Simulation summary

Compound & Symmetry & Functional & Atomic volume [Å3/atom] & lab value \\
\hline
MnIr2Al4 & R-3m & DFT-r2SCAN & 14.9 & - \\
Cs2AgF6 & Cmcm & DFT-r2SCAN & 19.1 & - \\
Na2Be2GeSe & Pmma & r2SCAN+rVV10 & 19.0 & - \\
A15 Ta3Au & - & DFT-r2SCAN & 17.7 & volume 17.78 Å³/atom (diffraction) \\
K2Mn3CuP3 & Ama2 & DFT-r2SCAN & 19.9 & - \\
TmPt2B & P6222 & DFT-PBE & 16.1 & - \\
Li4Zn2Fe3S7 & C2 & DFT-r2SCAN & 18.1 & - \\
TmBS3 & P63/m & DFT-r2SCAN & 21.8 & - \\
scheelite-type calcium tungsten oxide & - & r2SCAN+U & 13.0 & volume 13.02 Å³/atom (298 K, diffraction) \\
SrNb3O6 & P6322 & DFT-r2SCAN & 14.1 & - \\
CaNiSb & Pnma & DFT-PBE & 21.0 & - \\
KU2Se6 & Immm & DFT-PBE & 27.6 & volume 27.17 Å³/atom (153 K, diffraction) \\
VPO4·2H2O & P21/c & r2SCAN+U+rVV10 & 9.3 & - \\
LiThI4 & P-1 & r2SCAN+rVV10 & 36.1 & - \\
Mn7O8 & I4/mmm & PBE+U & 11.7 & - \\
Rb3IO5 & Cmcm & DFT-HSE06 & 20.0 & - \\